Simulation summary

When SrRu2O6 (space group P-31m) is calculated with DFT-HSE06, the theoretical minimum vertical gap between the valence and conduction bands is 2.48 eV. Experimentally, SrRu2O6 (P-31m) has a band gap of 0.4 eV (single crystal, 10 K, Ru L3 RIXS).

We ran DD-RSH-CAM on Al2S3 (dialuminum trisulfide) (space group Pnma) and found that its offset of the lowest direct gap above the band gap calculated with DD-RSH-CAM is 0.20 eV.

We ran r2SCAN+rVV10 on MgSiTe3 (space group R-3) and found that its G is 7 GPa and its Young's modulus of elasticity is 19 GPa.

When Ga2GeO5 (space group Pbcm) is calculated with DFT-r2SCAN, the volume is 12.4 A^3/atom.

We ran DFT-r2SCAN on NaRhGeO4 (space group P21/m) and found that its net spin moment is 0.00 μ_B/atom.

We ran DFT-HSE06 on PtGeS (space group Pca21) (carriers: electrons) and found that its minimum vertical separation between the two lowest conduction bands near the CBM (HSE06 without SOC, up to 5 eV) is 0.35 eV.

When WSiO4 (space group I41/amd) (spin-restricted) is calculated with r2SCAN+U, the volume is 10.6 A^3/atom.

We ran DFT-r2SCAN on Zn2TeS (space group Cm) and found that its lattice thermal conductivity along the a axis at 300 K from the Boltzmann transport equation with r2SCAN is 10.27 W/m-K, its lattice thermal cond. κ_latt ∥ b (T = 300 K, r2SCAN, Boltzmann eq.) is 12.24 W/m-K, its lattice thermal conductivity κL in the c direction at 300 K from the phonon BTE with the r2SCAN functional is 10.40 W/m-K, its phonon MFP at 50% of cumulative κL at 300 K from the Boltzmann transport equation with r2SCAN is 165.5 nm, its κL (avg., isotopically pure, 300 K, r2SCAN-BTE) is 11.42 W/m-K and its τ_4ph⁻¹/τ_tot⁻¹ for heat-carrying modes (r2SCAN-BTE, T = 300 K) is 15.1 %.

When MgNi9Ge2AsO16 (space group R-3m) (double counting: following, bands: r2scan, kelvin: 600, wavelength: 5000) is calculated with r2SCAN+DMFT at 600 K with no U on the anions, paramagnetic, the lowest plasmon energy (DMFT, best-conducting or mean polarization) is 0.97 eV.

We ran DFT-HSE06 on K3As4OBr2Cl4F7 (space group P1) and found that its high-frequency dielectric constant is 2.53, its min. optical phonon freq. (Γ point) is 21 1/cm and its top of the phonon spectrum at Γ with the LO–TO correction applied is 824 1/cm.

When MnCo (space group Pm-3m) is calculated with Meep, on r2SCAN, the wire-grid polarisation extinction ratio for 193 nm light is 10.5 dB and the transmission of the wire grid at 193 nm is 27 %.

When Ba2HfNbO6 (space group Fm-3m) is calculated with DFT-PBEsol, the bulk modulus is 178 GPa.

We ran strained cells' stresses (r2SCAN) on Hg2As3P (space group P21) (temperature: 600, bands: hse06, carriers: holes, doping: 19) and found that its longitudinal elastic constant cl (input to AMSET) is 78 GPa.

When Li2SiO3 (dilithium metasilicate) (space group Cmc21) (temperature: 300) is calculated with Boltzmann equation in r2SCAN, the average κL (r2SCAN, 300 K) is 13.4 W/m-K, the smallest eigenvalue of the κL tensor at 300 K (r2SCAN-BTE) is 11.29 W/m-K, the lattice thermal conductivity anisotropy ratio κ_max/κ_min at 300 K (BTE, r2SCAN) is 1.41, the average phonon broadening relative to mode frequency at 300 K from the BTE with the r2SCAN functional is 1.40 % and the Wigner coherence term as a fraction of the total lattice thermal conductivity at 300 K (r2SCAN, Boltzmann transport) is 3.00 %.

When Cu2Pd3O8 (space group C2/m) is calculated with r2SCAN+U, the net spin moment is 0.00 μ_B/atom.

When NaLi3Ag2Sb2 (space group P-4m2) is calculated with r2SCAN+rVV10, the volume is 18.8 A^3/atom.